Simulation summary

Sc4SbTe4 (C2/m), -1% uniaxial strain along [001] by r2SCAN meta-GGA => longest Te bond length in the first coordination shell 2.967 angstrom, mean ε_trans 0.254 %
Rb4CsH5 (R-3m) by r2SCAN meta-GGA => cell volume per atom 28 Å³ per atom
Rb2NbBr6 (Fm-3m) by PET-MAD-S 1.6 (machine-learned potential) => isotropic aggregate V_P 2.327 km s⁻¹, speed of sound (shear waves, polycrystal) 1.268 km s⁻¹, Debye temperature from elastic constants 131.2 K
NiAs-type AlAs (P63/mmc), +2% biaxial strain in the (0001) plane by AM05 => average DOS within approximately ±0.2 eV of the Fermi level 0.177 states/eV per atom, avg. Fermi velocity v_F 7.372 10⁵ m/s, strain energy 5.807 meV atom⁻¹, avg. in-plane stress (+ = tension) 2.944 GPa
C6H10O3 (P32, trigonal), pressure: 6 GPa by r2SCAN+D3(BJ) => softest optical mode frequency at q = 0 (negative if unstable) 56.45 cm^-1
CeRuAsO (P4/nmm, tetragonal) by r2SCAN meta-GGA => net magnetic moment μ 0.2 μB per atom
SrMg4Ge3 (P4/mmm, tetragonal) by MACE-MPA-0 (machine-learned potential) => softest optical mode frequency at q = 0 (negative if unstable) 62.52 cm^-1
InGeO3 (P-31m) by DFT (PBEsol) => reciprocal of the direction-averaged inverse hole effective mass 0.801 m_0, Hill-averaged shear modulus G_H 43.36 GPa, Hill-averaged Young's modulus 114.6 GPa, C11 206.5 GPa, C12 84.18 GPa
Zr8Ir5RhMn2 (Cm, monoclinic) by r2SCAN meta-GGA => average DOS within approximately ±0.4 eV of the Fermi level 0.684 states/eV per atom, spin polarization P close to the Fermi level -5.80 %, largest atomic spin magnetic moment 3.684 μB
Sc4N2Te3 (Pnma), +3% uniaxial strain along [100], other dimensions held by r2SCAN meta-GGA => calculated E_g^dir 1.257 eV
NbSn3S7Se (R3m, rhombohedral) by DFT (PBEsol) => average DOS within approximately ±0.4 eV of the Fermi level 0.309 states/eV per atom
Mn3GaVSe8 (R3m, rhombohedral), biaxial ε_∥ = +1%, (0001) plane by HSE06 hybrid DFT (remark: doubtful) => largest atomic spin magnetic moment 3.548 μB
CaZrPb2O6 (F-43m, cubic) by DFT (PBEsol) => threshold energy for strong absorption (10 per micrometer) 3.474 eV, reflectivity R(λ = 589 nm) 20.28 %, index of refraction at 589 nm 2.639, extinction coefficient at 589 nm 0.000, index of refraction at 193 nm 2.111, extinction coefficient at 193 nm 1.667
CaCd3Se2Te2 (P3m1) by r2SCAN meta-GGA => reciprocal of the direction-averaged inverse hole effective mass 0.444 m_0
BaSrTl2I6 (R3, rhombohedral), +3% strain applied along the [0001] axis by r2SCAN meta-GGA => electron band mass 1.05 m_0
BaPbBi2 (Cmcm, orthorhombic), keeping the BaSnBi2 lattice by r2SCAN meta-GGA => mean NN distance 3.260 angstrom, ⟨d_NN⟩ (Pb site, 9-fold coordination) 3.448 angstrom
rhombohedral LaAlO3 (R-3c) by MACE-MPA-0+D3(BJ) (machine-learned potential) => cell volume per atom 11 Å³ per atom; vs experiment: volume = 10.85 Å³/atom (diffraction)
TaRh2B4 (Immm, orthorhombic) by HSE06 hybrid DFT => cell volume per atom 9 Å³ per atom
V3CoN2 (P63/mmc, hexagonal) by r2SCAN meta-GGA (remark: doubtful) => E_form -0.8 eV atom⁻¹
Ba2SrFeS6 (I4/m, tetragonal) by r2SCAN meta-GGA => average DOS within approximately ±0.2 eV of the Fermi level 0.505 states/eV per atom, spin polarization P close to the Fermi level -79.97 %, largest atomic spin magnetic moment 2.686 μB
LiMnAsO (Pmma, orthorhombic) by WC => net magnetic moment μ 0.0 μB per atom
BeCdHgSe3 (P3m1, trigonal) by DFT (PBEsol) => cell volume per atom 25 Å³ per atom
anatase TiO2 (I41/amd) by DFT (PBEsol) => static dielectric constant 49; vs experiment: static permittivity = 31 (anatase)
YPdAl5 (P4/mmm, tetragonal), +0.5% strain applied along the [100] axis by rVV10 => average DOS within approximately ±0.2 eV of the Fermi level 0.318 states/eV per atom, strain energy 0.203 meV atom⁻¹, σ_uniaxial (tensile > 0) 0.758 GPa
Sr2MgH6 (P-3m1, trigonal) by HSE06 hybrid DFT => calculated E_g 3.7 eV
Gd2O3 (P-4m2, tetragonal) by r2SCAN meta-GGA (remark: doubtful: it includes the strain energy of another functional's geometry) => energy difference ΔE with respect to the C2/m phase 213.9 meV atom⁻¹
Ru2Sn3Pb (Fmm2) by r2SCAN meta-GGA => E_form 0.0 eV atom⁻¹
LiLuS2 (R-3m, rhombohedral) by PET-OMat-S (machine-learned potential) => Hill-averaged shear modulus G_H 31.34 GPa, Hill-averaged Young's modulus 78.13 GPa, C11 121.9 GPa, C12 32.00 GPa, C13 21.59 GPa, C33 80.15 GPa
FeGa3 (P42/mnm), +0.75% uniaxial strain along [100] by DFT (PBEsol) => reciprocal of the direction-averaged inverse hole effective mass 1.187 m_0, strain energy 0.437 meV atom⁻¹, σ_uniaxial (tensile > 0) 1.242 GPa
Ga4PAsSb2 (Amm2, orthorhombic), pressure: 0.5 GPa by DFT (PBEsol) => reflectivity R(λ = 589 nm) 41.21 %, index of refraction at 589 nm 4.225, extinction coefficient at 589 nm 1.202, index of refraction at 193 nm 0.909, extinction coefficient at 193 nm 2.490
C6N6O3 (P21, monoclinic) by DD-r2SCANH => calculated E_g 5.2 eV
IrNi6Cu (P4/mmm) by DFT-LDA => net magnetic moment μ 0.2 μB per atom